Computed values

hybrid DFT (HSE06) gives cubic Cd3BeTe4 (P-43m) a volume of 31.7 Å^3/atom.
DFT (r2SCAN) predicts that cubic Cu7Ag (Fm-3m) has a volume of 12.2 Å^3/atom.
r²SCAN+rVV10 predicts that orthorhombic HgCd2Te2Se (Cmc21) has a volume of 32.6 Å^3/atom.
DFT (r2SCAN) predicts that orthorhombic W3O8 (Cmmm) has a volume of 11.4 Å^3/atom.
r²SCAN+rVV10 predicts that tetragonal In2SnS (I-42d) has a volume of 30.5 Å^3/atom.
r²SCAN+D4 gives rhombohedral Sb6As2Te3 (R-3m) a volume of 29.5 Å^3/atom.
When Cs2SnO12H6 (P-3) is measured, the volume is 12.02 Å³/atom (150 K, diffraction). r²SCAN+rVV10 predicts that trigonal Cs2SnO12H6 (P-3) has a volume of 11.7 Å^3/atom.
r²SCAN+rVV10 gives monoclinic InGa2As3 (Cc) a volume of 24.3 Å^3/atom.
r²SCAN+U predicts that monoclinic CaCo4O8 (C2/m) has a volume of 11.5 Å^3/atom.
DFT (r2SCAN) predicts that cubic V4W3Al (Im-3m) has a volume of 14.3 Å^3/atom.
hybrid DFT (HSE06) predicts that Sr3CaSn4O12 (Pm) has a volume of 13.0 Å^3/atom.
r²SCAN+rVV10 gives monoclinic LiZnGaSe3 (Cm) a volume of 22.7 Å^3/atom.
r²SCAN+rVV10 gives triclinic CsTe4Se2 (P1) a volume of 37.5 Å^3/atom.
Measurements on Na2Ga2GeS6 (Fdd2) find a volume of 23.31 Å³/atom (293 K, diffraction). DFT (r2SCAN) gives orthorhombic Na2Ga2GeS6 (Fdd2) a volume of 23.7 Å^3/atom.
hybrid DFT (HSE06) predicts that monoclinic Ag2HgGeTe3S (Cm) has a volume of 30.2 Å^3/atom.
DFT (r2SCAN) gives monoclinic YPd8Au2 (C2/m) a volume of 16.2 Å^3/atom.
r²SCAN+rVV10 gives monoclinic Ag16PdSn7Te16Se8 (Pm) a volume of 30.3 Å^3/atom.
DFT (r2SCAN) predicts that hexagonal HoPtAs (P63/mmc) has a volume of 19.8 Å^3/atom.
DFT (r2SCAN) gives orthorhombic Ag2HgGeTe2S2 (Fmm2) (no spin) a volume of 27.7 Å^3/atom.
revTPSS gives orthorhombic Ta3GaC (Cmcm) a volume of 14.4 Å^3/atom.
DFT (r2SCAN) predicts that Ca7CoPt24O48 (Cmmm) has a volume of 11.8 Å^3/atom.
hybrid DFT (HSE06) predicts that orthorhombic ZnGaON (Pmc21) has a volume of 11.8 Å^3/atom.
DFT (r2SCAN) predicts that rhombohedral CaGa2Sb2 (R-3m) has a volume of 27.9 Å^3/atom.
DFT (r2SCAN) gives orthorhombic TlSr2La2Ni2O9 (Fmm2) a volume of 13.5 Å^3/atom.
DFT (r2SCAN) predicts that monoclinic AgHg2InSe4 (Cm) has a volume of 28.8 Å^3/atom.
As measured, SiS2 (I-42d) has a volume of 21.34 Å³/atom (diffraction). r²SCAN+rVV10 predicts that monoclinic SiS2 (P21/c) has a volume of 24.4 Å^3/atom.
As measured, Mn2SiO4 (Pnma) has a volume of 11.61 Å³/atom (diffraction). r²SCAN+U+rVV10 gives orthorhombic Mn2SiO4 (Pnma) a volume of 11.5 Å^3/atom.
DFT (r2SCAN) gives tetragonal Ca4RhZr3V8O32 (I-42m) a volume of 12.6 Å^3/atom.
r²SCAN+rVV10 predicts that hexagonal La3Ni3Bi (P63/m) has a volume of 24.3 Å^3/atom.
Measurements on CuSO4 (Pnma) find a volume of 11.30 Å³/atom (diffraction). DFT (r2SCAN) predicts that CuSO4 (Pnma) has a volume of 11.4 Å^3/atom.
DFT (r2SCAN) predicts that cubic Zr7RhPd16Ga8 (Fm-3m) (no spin) has a volume of 16.2 Å^3/atom.
r²SCAN+rVV10 predicts that monoclinic Bi2WO4(TeO3)2 (C2/c) has a volume of 14.2 Å^3/atom.